First-principles data

r2SCAN gives hexagonal MnNi3Ge2 (space group #194) an E_form of the lowest-energy stoichiometric antisite pair of 0.65 eV. the study of a defect (r2SCAN+rVV10, against HSE06's band edges) predicts that interstitial H in Sc2Te3 (space group Fddd) has a defect formation energy E_f (E_F at midgap, most favorable chemical potentials) of 1.77 eV. RPBE gives tetragonal Y5AlS4 (space group #87) a RPBE adsorption energy of N of -0.84 eV. band alignment (HSE06, as a correction to r2SCAN) gives a (001)-oriented surface of tetragonal AcNbO4 (space group #88) a HSE06 conduction band offset relative to cubic SiC of 2.53 eV, a HSE06 VBO for holes coming from cubic SiC of 1.29 eV and a HSE06 limiting barrier height for carriers from cubic SiC at the most stable facet of 1.29 eV. the filling of voids (r2SCAN) gives orthorhombic BaTa2O6 (barium metatantalate) (space group #51) (element: Li) a lithium uptake in atoms per formula unit of 0.5. Experiment gives TiAsTe (Immm) a volume of 20.00 Å³/atom (153 K, diffraction). r2SCAN+rVV10 predicts that orthorhombic TiAsTe (space group #71) has an average volume per atom of 20.1 A^3/atom. Experimentally, PtSn (P63/mmc) has a volume of 19.78 Å³/atom (diffraction). r2SCAN gives hexagonal PtSn an average volume per atom of 20.3 A^3/atom. r2SCAN predicts that a (110)-oriented surface of tetragonal UNi8 (space group #139) (spin-restricted) has a vacuum work function of 4.78 eV. r2SCAN predicts that tetragonal Tb2MgGa2 (space group #127) has a K_0 of 67 GPa. r2SCAN predicts that Ti5Zn2Al (space group P4/mmm) has an average volume per atom of 16.2 A^3/atom. r2SCAN gives orthorhombic Ca2Ni9Ga (space group #65) a formation energy from the elements of -0.17 eV atom⁻¹. PBEsol gives ScTi2Sn (space group Cmcm) an average volume per atom of 19.9 A^3/atom. r2SCAN+rVV10 predicts that orthorhombic Ba3Pt4Sb4 (space group #71) has an average volume per atom of 25.3 A^3/atom. r2SCAN predicts that As2O5 (space group P212121) has an optical dielectric constant calculated with r2SCAN of 3.38. r2SCAN+rVV10 gives triclinic In2O(PO4) (space group #2) a mass density of 5.72 g cm⁻³, a decomposition energy (negative if stable) of -22 meV/atom and a cohesive energy (E_coh) of 5.04 eV atom⁻¹. r2SCAN predicts that YZr5N4 (space group C2/m) has a total magnetic moment per atom of 0.00 μ_B/atom.